Calculated properties

(1 1 0)-oriented L21 Ru2FeSn surface, 8.7 Å thick film / r2SCAN meta-GGA / total magnetic moment per atom 1.14 μ_B/atom
(0001)-oriented Fe2 Ni9 Pt1 surface in P-3m1, 6.2 Å thick film / DFT (PBE) / total magnetic moment per atom 1.05 μ_B/atom
GdAgS2 in R3m / DFT (PBE) / total magnetic moment per atom 1.75 μ_B/atom
(1 1 0)-oriented Co2 Sn1 Zn1 surface in P4/mmm, 8.6 Å thick film / DFT (PBEsol) / total magnetic moment per atom 0.04 μ_B/atom
FeB-type MnB in Pnma, (001) surface, 4.1 Å film / r2SCAN meta-GGA / total magnetic moment per atom 1.48 μ_B/atom
(11-20)-oriented Fe1 Ni1 surface in P-6m2, 8.6 Å thick film / DFT (PBE) / total magnetic moment per atom 1.71 μ_B/atom
ilmenite CoTiO3 / PBEsol+U / total magnetic moment per atom 0.60 μ_B/atom
Ni2ZnO4 in I41/a / DFT (PBE) / total magnetic moment per atom 0.29 μ_B/atom
(1 1 0)-oriented Co1 Cu2 Ni2 surface in I4/mmm, 6.9 Å thick film / DFT (PBEsol) / total magnetic moment per atom 0.57 μ_B/atom
Cu4 Ni1, (001) slab, around 11 Å thick, {311} surface in the parent cubic setting, substitutional Fe on the outermost Cu sites / WC / total magnetic moment per atom 0.69 μ_B/atom
fcc CoH / DFT (PBEsol) / total magnetic moment per atom 0.57 μ_B/atom
Cl6 Co1 Sn1 in R3 / rev-vdW-DF2 / total magnetic moment per atom 0.38 μ_B/atom
hcp Tb in P63/mmc / DFT (PBE) (remark: doubtful: the cells may be in different spin or electronic states, so their differences needn't come from the stated change) / total magnetic moment per atom 6.75 μ_B/atom; vs experimental value: saturation moment per atom = 9.34 μB (low-temperature saturation magnetization)
O1-CoO2, 2D sheet, layer count 4 / r²SCAN+D3(BJ) / total magnetic moment per atom 0.33 μ_B/atom
Gd2O2Se in P-3m1, (10-11) surface, 6.0 Å film / DFT (PBEsol) / total magnetic moment per atom 2.80 μ_B/atom
MnSTe in Pca21 / DFT (PBEsol) / total magnetic moment per atom 0.36 μ_B/atom
Co4 Rh1 in Immm / DFT (PBEsol) / total magnetic moment per atom 1.45 μ_B/atom
K4PtNi in R-3m, (11-20) surface, 5.3 Å film / DFT (PBEsol) (remark: doubtful: the smearing may have much effect on the result) / total magnetic moment per atom 0.01 μ_B/atom
La1 Mn2 Si2 in I4/mmm / DFT (PBE) / total magnetic moment per atom 0.72 μ_B/atom; vs experimental value: net moment = 0.688 μB/atom (give or take 0.08, the ferromagnetic component of a canted order, at 3 K, by neutron diffraction, on a powder)
MnCoB in Fmmm / DFT (PBEsol) / total magnetic moment per atom 0.69 μ_B/atom
Cd1 Cl4 Fe1 in C2/m, 2D sheet, 1-layer slab / rev-vdW-DF2 / total magnetic moment per atom 0.67 μ_B/atom
Al4 Tb1 in Imma / r2SCAN meta-GGA / total magnetic moment per atom 1.19 μ_B/atom
L10 FePt in P4/mmm, (101) surface, 4.4 Å film / DFT (PBE) / total magnetic moment per atom 1.81 μ_B/atom
Heusler FeCo2Ge in Fm-3m, (110) surface, 4.0 Å film / DFT (PBEsol) / total magnetic moment per atom 1.25 μ_B/atom
Br6 Cr1 Ti1, 2D sheet / DFT-LDA / total magnetic moment per atom 0.50 μ_B/atom
(1 1 0)-oriented Al1 Fe3 surface in Fm-3m, 8.1 Å thick film / DFT-LDA / total magnetic moment per atom 1.56 μ_B/atom
(0001)-oriented Co1 Ir2 surface in P-3m1, 6.4 Å thick film / DFT (PBEsol) (remark: doubtful) / total magnetic moment per atom 0.80 μ_B/atom
CrFe2Al in Fm-3m / DFT (PBE) / total magnetic moment per atom 0.24 μ_B/atom; vs experimental value: saturation moment per atom = 0.417 μB (L2_1)
CuCdHfSnO6 in R3 / HSE06 hybrid DFT / total magnetic moment per atom 0.10 μ_B/atom
Cr1 Na1 Se2 in R-3m / PBEsol0 / total magnetic moment per atom 0.75 μ_B/atom; vs experimental value: saturation moment per atom = 0.75 μB (single crystal, in a saturating field, 2 K, SQUID magnetometry)
Cu1 Ru3 in Pm-3m / BLYP / total magnetic moment per atom 0.38 μ_B/atom
(0 0 1)-oriented B-phase VO2 surface, 12.3 Å thick film / r2SCAN meta-GGA / total magnetic moment per atom 0.33 μ_B/atom